Simulation summary

compound	symmetry	functional	remark	result	measured
Li3AlCrO5	Pna21	r2SCAN+U	-	cell volume per atom 10 Å^3/atom	-
Fe₂AsN	P4/mmm	r²SCAN	-	theoretical density 6.42 g cm⁻³; energy relative to the most stable decomposition products 180 meV/atom; cohesive energy (E_coh) 4.20 eV/atom; total density of states (TDOS) at E_F 0.36 per eV per atom	-
NbVS4	Pmma	r2SCAN+rVV10	the magnetic order is undecided	net magnetization 0.3 μB/atom	-
Sn₂MoTe₅	P1̄	r2SCAN+rVV10	-	heat of formation -0.1 eV/atom	-
V4ZnSi3	I4/mcm	r²SCAN	-	heat of formation -0.3 eV/atom	-
Nd₂TiVO₆(100) surface	C2/c	r²SCAN	perhaps lowered by a distortion	E_surf 1.4 J/m^2	-
Lu₂Cr₇N₉	R3̄	HSE06	-	cell volume per atom 10 Å^3/atom	-
sulfur(145̄0) surface	R3̄	r2SCAN+D4	-	E_surf 0.1 J/m^2	-
Zr₃Co₂Pd₂Sn₃(100) surface	I4̄m2	r²SCAN	-	vacuum work function 4.2 eV	-
CaFeN₂	Fdd2	r²SCAN	-	modulus of rigidity 48 GPa; E 127 GPa	-
Ag2TaSbO6	R3	r2SCAN+rVV10	-	cell volume per atom 14 Å^3/atom	-
ZrB₈	I4/mmm	r²SCAN	-	heat of formation -0.1 eV/atom	-
CoGaSn₂Sb₃	P1	r2SCAN+rVV10	the magnetic order is undecided	net magnetization 0.0 μB/atom	-
strontium zirconate	R3̄m	r²SCAN	-	bulk modulus K 28 GPa	SrZrO3 (Pnma): bulk modulus 157 GPa (powder, quoted from McKnight et al. and Knight and Bull)
Ni₂SeS	P4/nmm	r2SCAN+rVV10	-	heat of formation -0.3 eV/atom	-
NiMnS₂	P1̄	r2SCAN+rVV10	-	cell volume per atom 18 Å^3/atom	-
BaY₂WTe₆	P2₁/m	r2SCAN+rVV10	-	theoretical density 6.42 g cm⁻³; energy relative to the most stable decomposition products 93 meV/atom; cohesive energy (E_coh) 4.67 eV/atom	-
Co₂FeSbO₆	Pna2₁	r2SCAN+U	-	heat of formation -1.5 eV/atom	-
Co₃Mn₄SiO₁₃(OH)₃	P1	r2SCAN+rVV10	-	modulus of rigidity 156 GPa; E 381 GPa	-
Ca5Bi3	P63/mcm	r2SCAN+rVV10	-	cell volume per atom 32 Å^3/atom	-
ZnBe₂S₃	P2₁	r2SCAN+rVV10	-	net magnetization 0.0 μB/atom	-
antifluorite sodium selenide	-	diffusion Monte Carlo on cohesion (with LDA's fixed nodes)	-	DMC atomization energy per atom 2.89 eV/atom	cohesive energy 2.72 eV per atom (heats of formation)
MoMn₄OsZn₂C	Pmmm	revTPSS	-	net magnetization 1.0 μB/atom	-
LaCu₃O₆	P2₁/c	r²SCAN	-	theoretical density 5.90 g cm⁻³; cohesive energy (E_coh) 4.68 eV/atom	-